rock-salt AgBr (Fm-3m) by rev-vdW-DF2 → volume 23.9 Å³/atom; vs measured: volume 24.04 Å³/atom (diffraction)
cubic SrGeO3 by r2SCAN → volume 11.0 Å³/atom; vs measured: SrGeO3 (C2/c): volume 15.91 Å³/atom (293 K, diffraction)
Ba4As2Te (Fd-3m) by r2SCAN → volume 49.0 Å³/atom
monoclinic NaFeO2 (C2) by r2SCAN+U → volume 13.7 Å³/atom; vs measured: NaFeO2 (Pna21): volume 13.60 Å³/atom (diffraction)
cubic LiMgPdSb (F-43m) by PBE → volume 17.6 Å³/atom
tetragonal LiBeN (P4/nmm) by PBE → volume 7.3 Å³/atom; vs measured: LiBeN (P21/c): volume 8.58 Å³/atom (diffraction)
orthorhombic Cs2NaGaSb2 (Ibam) by PBE → volume 38.8 Å³/atom
tetragonal Li2Tl2HfSe4 (P4_2/nnm) by r2SCAN+rVV10 → volume 27.1 Å³/atom